Simulation summary

| crystal | space group | system | lab value | method | remark | result |
|---|---|---|---|---|---|---|
| orthorhombic Fe$_{2}$AlO$_{4}$ | Imma, no. 74 | cell parameters taken from V$_{2}$AlO$_{4}$ | - | GGA-PBEsol | - | magnetization M 0.71 μ_B/atom |
| Ga4Al3As7 | R3m | R3m order with 14% unlike pairs | - | LAK | doubtful: it includes the strain energy of another functional's geometry | formation enthalpy -0.52 eV per atom |
| rhombohedral InGaBi$_{2}$ | R3m, no. 160 | (0001) in-plane biaxial strain of +0.8% | - | DFT-LDA | - | lattice parameter a 4.601 angstrom; cell parameter along the c axis 22.32 angstrom; D$_{calc}$ 7.335 g cm⁻³; mean NN distance 2.764 angstrom; shortest In–neighbor distance in the first coordination shell 2.853 angstrom; maximum first-shell In–neighbour separation r$_{max}$ 2.880 angstrom |
| alpha-PbO2-type stannic oxide | - | (010) in-plane biaxial strain of +2% | - | GGA-PBEsol | - | maximum first-shell O–neighbour separation r$_{max}$ 2.115 angstrom; perpendicular strain ε$_{⊥}$ along the (010) normal -1.826 % |
| orthorhombic BaPbZr$_{2}$O$_{6}$ | Amm2, no. 38 | P = 12 GPa | - | GGA-PBE | doubtful | hole eff. mass (directional harmonic avg.) 1.584 m₀ |
| GaB3N3P | Cm | - | - | r²SCAN | doubtful: it includes the strain energy of another functional's geometry | formation enthalpy -0.44 eV per atom |
| MoSe$_{2}$ (molybdenum diselenide) | - | two-dimensional structure, -2.4% in-plane uniaxial strain perpendicular to the shortest lattice vector | - | PET-OMat-S (machine-learned potential) | - | lowest ω$_{opt}$(Γ) (< 0 if imaginary) 162.3 1/cm |
| LaIn3 | Pm-3m | - | Debye temperature 170 K (AuCu3 type, calorimetric, fit to heat capacity over 7-300 K) | PW91 | - | ν$_{VRH}$ 0.276; polycrystalline P-wave velocity 3.328 km/s; transverse wave speed c$_{T}$ in a polycrystalline solid 1.851 km/s; Θ$_{D}$ (elastic) 202.8 K |
| hexagonal TiWAlC | P-6m2, no. 187 | 0% unlike-species pairs, P-6m2 ordering | - | DFT-LDA | - | formation enthalpy -0.42 eV per atom |
| tetragonal Fe$_{2}$Co$_{3}$Ni$_{3}$ | P4mm, no. 99 | - | - | RPBE | doubtful: it includes the strain energy of another functional's geometry | formation enthalpy -0.01 eV per atom |
| tetragonal CoNiP$_{2}$ | P4/mmm, no. 123 | - | - | GGA-PBEsol | - | density of states N(E) averaged over approximately E$_{F}$ ± 0.2 eV 0.623 states/eV per atom; mean Fermi velocity ⟨v$_{F}$⟩ 3.978 10⁵ m/s |
| tetragonal perovskite BTO | - | uniaxial strain ε = -0.5% along [001] | - | MACE-MPA-0 (machine-learned potential) | - | lowest ω$_{opt}$(Γ) (< 0 if imaginary) -158.2 1/cm |
| WSe$_{2}$ (tungsten diselenide) | - | two-dimensional structure, cell parameters taken from WS$_{2}$ | - | GGA-PBE | - | VBM depth below vacuum 4.87 eV |
| orthorhombic WMoSe$_{4}$ | Pmn2$_{1}$, no. 31 | - | Mo0.5W0.5Se2 (monolayer, P63/mmc): optical gap 1.65 eV (monolayer, 12 K, photoluminescence) | r²SCAN | - | computed band gap E$_{g}$ 0.00 eV |
| CuClBr | - | two-dimensional structure | - | GGA-PBEsol | - | mean NN distance 2.443 angstrom; out-of-plane distance between the outermost atoms 2.764 angstrom; lattice parameter a 3.536 angstrom; mean Cu-site bond distance (CN = 6) 2.468 angstrom |
| cubic ZrS$_{2}$ (zirconium(IV) sulfide) | Fm-3m, no. 225 | - | - | PW91 | doubtful | density of states N(E) averaged over approximately E$_{F}$ ± 0.2 eV 0.129 states/eV per atom |
| trigonal Mg$_{3}$ZnO$_{4}$ | P3m1, no. 156 | - | - | PBE+D3(BJ) | - | average volume per atom 11.9 Å³/atom |
| CuBiF4 | Cmmm | - | - | SevenNet-l3i5 (machine-learned potential) | doubtful: it relaxed to a cell whose proportions differ from the given one's by over 8% | lowest ω$_{opt}$(Γ) (< 0 if imaginary) -65.87 1/cm |
| trigonal ScSnGeSbSe$_{5}$ | P3m1, no. 156 | (0001) in-plane biaxial strain of +1% | - | r²SCAN | doubtful | electron effective mass 0.37 m₀ |
| rhombohedral SnZnSeTe | R3m, no. 160 | - | - | rev-vdW-DF2 | - | D$_{calc}$ 5.850 g cm⁻³; mean NN distance 2.724 angstrom; lattice parameter a 4.121 angstrom; cell parameter along the c axis 22.62 angstrom; mean Zn-site bond distance (CN = 6) 2.976 angstrom |
| orthorhombic SnGe$_{2}$SeTe$_{2}$ | Imm2, no. 44 | - | - | GGA-PBE | - | lattice parameter a 4.217 angstrom; b 6.083 angstrom; cell parameter along the c axis 13.27 angstrom; D$_{calc}$ 5.835 g cm⁻³; mean NN distance 2.830 angstrom; shortest Ge–neighbor distance in the first coordination shell 2.820 angstrom |
| CaNb2O6 | Fm-3m | - | CaNb2O6 (Pbcn): volume 12.41 Å³/atom (diffraction) | PBE+U | - | average volume per atom 13.8 Å³/atom |
| Ge3Sn3Si2 | Cm | at 3 GPa | - | GGA-PBE | - | average volume per atom 27.4 Å³/atom |
| orthorhombic In$_{2}$Ga$_{3}$BSb$_{6}$ | Pmm2, no. 25 | - | - | PET-OMat-S (machine-learned potential) | without LO-TO splitting | ω$_{max}$(Γ) 506 1/cm |